PET-OMat-S (machine-learned potential) run on hexagonal InC6 (P6/mmm) finished: volume = 17.2 Å3/atom
DFT-PBEsol run on rock-salt CaO (Fm-3m) finished: volume = 13.5 Å3/atom; vs experiment: volume = 13.91 Å³/atom (diffraction)
DFT (r2SCAN) run on monoclinic Pb7S6Se (C2/m), ε_[001] = +2%, uniaxial finished: volume = 27.2 Å3/atom
optB86b-vdW run on orthorhombic ordered Ta0.5Nb0.5As0.5P0.5 (Imm2), (010) in-plane biaxial strain of -1.2% finished: volume = 16.5 Å3/atom
GFN1-xTB (tight binding) run on trigonal SnGe7Si4 (P3m1), (0001) in-plane biaxial strain of +2% finished: volume = 24.8 Å3/atom
rev-vdW-DF2 run on monoclinic MgSnO2 (Pm) finished: volume = 15.4 Å3/atom
PW91 run on cubic LiPtGa2 (Fm-3m) finished: volume = 14.8 Å3/atom; vs experiment: volume = 13.87 Å³/atom (diffraction)
DFT-PBE run on monoclinic Ni2AgCu3 (Pm) finished: volume = 12.7 Å3/atom